Calculated properties

Within SCC-DFTB (tight binding), hexagonal diamond Si [P63/mmc] is found to have an average volume per atom of 20.4 Å³/atom. When Si (Fd-3m) is measured, the volume is 20.02 Å³/atom (298 K, diffraction). BaGa2As2 [P21/c] (+2.4% biaxial strain in the (001) plane) was studied in PBE, where its average volume per atom equals 27.5 Å³/atom. In the lab, unstrained BaGa2As2 (P21/c) shows a volume of 25.62 Å³/atom (200 K, diffraction). monoclinic PbGeSi2O8 [C2, No. 5] was studied in MACE-MPA-0+D3(BJ) (machine-learned potential), where its average volume per atom equals 14.9 Å³/atom. tetragonal Mg2ZnCdO4 [P-4m2, No. 115] (+1% uniaxial strain along [110]) was studied in PBEsol, where its average volume per atom equals 12.9 Å³/atom. Within vdW-DF-cx, cubic RuCo [Pm-3m, No. 221] is found to have an average volume per atom of 12.1 Å³/atom. Within PBEsol, tetragonal K2Mg5Sn3 [I4/mmm, No. 139] is found to have an average volume per atom of 28.4 Å³/atom. Within PBEsol, tetragonal NiPtAg2Cu4 [P4/mmm, No. 123] (-1.2% biaxial strain in the (001) plane) is found to have an average volume per atom of 12.9 Å³/atom. Within PET-OMAD-S (machine-learned potential), YGaAl2N4 [P-42m] is found to have an average volume per atom of 12.4 Å³/atom. trigonal TaWMo3P5 [P3m1, No. 156] (-0.8% biaxial strain in the (10-10) plane) was studied in PET-MAD-S 1.6 (machine-learned potential), where its average volume per atom equals 14.6 Å³/atom. Ga5PAs2Sb2 [R3m] was studied in PBE, where its average volume per atom equals 26.0 Å³/atom. Within PET-OMat-S (machine-learned potential), hexagonal RuCrCN [P-6m2, No. 187] is found to have an average volume per atom of 9.1 Å³/atom. LaMnZn2 [P4/mmm] was studied in CHGNet 0.3.0 (machine-learned potential), where its average volume per atom equals 20.2 Å³/atom. orthorhombic Ti2CN [Pmm2, No. 25] was studied in r2SCAN, where its average volume per atom equals 10.3 Å³/atom. Within PET-OMAD-S (machine-learned potential), CsGaS2-mC16 (+2.4% biaxial strain in the (001) plane) is found to have an average volume per atom of 31.3 Å³/atom. When unstrained CsGaS2 (C2/c) is measured, the volume is 30.83 Å³/atom (diffraction). rhombohedral AgCu4NiSn2 [R3m, No. 160] (at 4 GPa) was studied in PBEsol, where its average volume per atom equals 14.0 Å³/atom. Within PBE, tetragonal FeNiSi4 [P4/mmm, No. 123] is found to have an average volume per atom of 13.1 Å³/atom. Within LDA, orthorhombic Zn7S6Se [Imm2, No. 44] (-1.5% biaxial strain in the (001) plane) is found to have an average volume per atom of 18.8 Å³/atom. fcc cobalt was studied in optB86b-vdW, where its average volume per atom equals 10.6 Å³/atom. Measurements on it find a volume of 11.17 Å³/atom (diffraction). Within CHGNet 0.3.0 (machine-learned potential), hexagonal LaNi2 [P6/mmm, No. 191] is found to have an average volume per atom of 18.9 Å³/atom. As measured, LaNi2 (Fd-3m) has a volume of 16.80 Å³/atom (diffraction). delta′-Ti2N [I41/amd] (-2% biaxial strain in the (100) plane) was studied in PBEsol, where its average volume per atom equals 12.0 Å³/atom. In experiments on unstrained Ti2N (I41/amd), the volume is 12.58 Å³/atom (diffraction). Within PET-OMat-S (machine-learned potential), NaBiSe2 [P4/mmm] is found to have an average volume per atom of 26.4 Å³/atom. Within PBE+D3(BJ), 2H-tungsten diselenide (-2.4% biaxial strain in the (0001) plane) is found to have an average volume per atom of 19.1 Å³/atom. In the lab, unstrained WSe2 (P63/mmc) shows a volume of 20.15 Å³/atom (diffraction). Within PBE, orthorhombic Ti3CN2 [Immm, No. 71] (-2.4% biaxial strain in the (001) plane) is found to have an average volume per atom of 9.4 Å³/atom. Within PET-MAD-S 1.6 (machine-learned potential), AlB2-type yttrium diboride (+2% biaxial strain in the (0001) plane) is found to have an average volume per atom of 12.7 Å³/atom. Measurements on unstrained YB2 (P6/mmm) find a volume of 12.12 Å³/atom (diffraction).